Calculated properties

Task: estimate the AM05 result for LaPt5 (P6/mmm) (on the lattice of LaZn5).
Answer: density of states N(E) averaged over approximately E_F ± 0.2 eV 0.722 states/eV per atom

Task: estimate the WC result for niccolite (NiAs) (4 GPa).
Answer: density of states N(E) averaged over approximately E_F ± 0.2 eV 0.533 states/eV per atom and average Fermi velocity 5.936 10⁵ m/s

Task: estimate the PBEsol result for TaMo2 (I4/mmm).
Answer: density of states N(E) averaged over approximately E_F ± 0.2 eV 0.419 states/eV per atom, average Fermi velocity 8.095 10⁵ m/s, isotropic shear modulus μ (Hill approximation) 116.6 GPa, VRH Young's modulus 304.3 GPa, isotropic Poisson ratio (VRH) 0.305 and polycrystalline P-wave velocity 5.680 km/s

Task: estimate the r²SCAN result for B2 RuAl (Pm-3m, no. 221) ((001) biaxial strain, ε = +2.4%).
Answer: density of states N(E) averaged over approximately E_F ± 0.2 eV 0.770 states/eV per atom, average Fermi velocity 5.664 10⁵ m/s, unscreened plasma energy averaged over polarisation directions 7.842 eV, basal-plane Drude plasma energy ħω_p 7.793 eV, Drude plasma energy ħω_p along the c axis 7.940 eV and ρ_0λ averaged over transport directions 5.745 10⁻¹⁶ Ω m²

Q: What does r²SCAN give for In (I4/mmm) (+1.2% uniaxial strain along [100])?
A: The density of states N(E) averaged over approximately E_F ± 0.2 eV is 0.428 states/eV per atom, the average Fermi velocity is 15.68 10⁵ m/s, the unscreened plasma energy averaged over polarisation directions is 10.96 eV and the ρ_0λ averaged over transport directions is 6.932 10⁻¹⁶ Ω m².
Experiment gives unstrained In (I4/mmm) a plasma energy of 10.9 eV (unrestricted Drude plus two-Lorentz fit).

Q: What does PBEsol give for CrB-type NbB (Cmcm, no. 63)?
A: The density of states N(E) averaged over approximately E_F ± 0.2 eV is 0.236 states/eV per atom, the average Fermi velocity is 5.987 10⁵ m/s, the unscreened plasma energy averaged over polarisation directions is 4.886 eV and the ρ_0λ averaged over transport directions is 13.82 10⁻¹⁶ Ω m².

Task: estimate the PBE result for ZrNb2C3 (P-3m1) (on the lattice of TaNb2C3).
Answer: density of states N(E) averaged over approximately E_F ± 0.2 eV 0.307 states/eV per atom

Task: estimate the PBE result for the Ti-Al compound TiAl (P-3m1, no. 164).
Answer: density of states N(E) averaged over approximately E_F ± 0.2 eV 0.773 states/eV per atom and average Fermi velocity 3.646 10⁵ m/s

Task: estimate the PBEsol result for Ni3AgIn2 (P-6m2).
Answer: density of states N(E) averaged over approximately E_F ± 0.2 eV 0.580 states/eV per atom, isotropic shear modulus μ (Hill approximation) 47.69 GPa, VRH Young's modulus 126.6 GPa, C11 196.8 GPa, C12 107.2 GPa and C13 69.66 GPa

Q: What does LDA give for V (Im-3m, no. 229)?
A: The density of states N(E) averaged over approximately E_F ± 0.2 eV is 1.676 states/eV per atom, the average Fermi velocity is 4.204 10⁵ m/s, the isotropic shear modulus μ (Hill approximation) is 31.36 GPa, the VRH Young's modulus is 89.56 GPa, the C11 is 308.3 GPa and the C12 is 156.9 GPa.
In the lab, it shows a shear modulus of 46.7 GPa (A2), a Young's modulus of 133 GPa (293 K), a C11 of 231.32 GPa (cubic, single crystal, 100 K) and a C12 of 119 GPa (single crystal, 300 K).

Task: estimate the r²SCAN result for hexagonal TiB2 ((0001) biaxial strain, ε = +2%).
Answer: density of states N(E) averaged over approximately E_F ± 0.2 eV 0.126 states/eV per atom, unscreened plasma energy averaged over polarisation directions 3.343 eV, basal-plane Drude plasma energy ħω_p 3.378 eV, ρ_0λ averaged over transport directions 26.64 10⁻¹⁶ Ω m², ρ_0λ within the basal plane 26.00 10⁻¹⁶ Ω m² and ρλ along the c-axis 28.00 10⁻¹⁶ Ω m²

Task: estimate the WC result for L12 MgAg3 (Pm-3m) (-1.6% biaxial strain in the (001) plane).
Answer: density of states N(E) averaged over approximately E_F ± 0.2 eV 0.269 states/eV per atom, average Fermi velocity 12.52 10⁵ m/s and ⟨σ_∥⟩ (tension positive) -0.979 GPa

Q: What does vdW-DF give for TaN (P63/mmc)?
A: The density of states N(E) averaged over approximately E_F ± 0.2 eV is 0.167 states/eV per atom and the average Fermi velocity is 3.657 10⁵ m/s.

Q: What does PBE+SOC give for ordered In0.5Ga0.5P (P4/mmm, no. 123)?
A: The density of states N(E) averaged over approximately E_F ± 0.2 eV is 0.542 states/eV per atom.

Q: What does PBEsol give for the W-Nb compound W3Nb (Pm-3m, no. 221)?
A: The density of states N(E) averaged over approximately E_F ± 0.2 eV is 1.422 states/eV per atom, the average Fermi velocity is 3.515 10⁵ m/s, the unscreened plasma energy averaged over polarisation directions is 7.750 eV and the ρ_0λ averaged over transport directions is 4.593 10⁻¹⁶ Ω m².

Q: What does r²SCAN give for tungsten niobium carbide (WNbC) (R3m, no. 160)?
A: The density of states N(E) averaged over approximately E_F ± 0.2 eV is 0.554 states/eV per atom and the average Fermi velocity is 5.135 10⁵ m/s.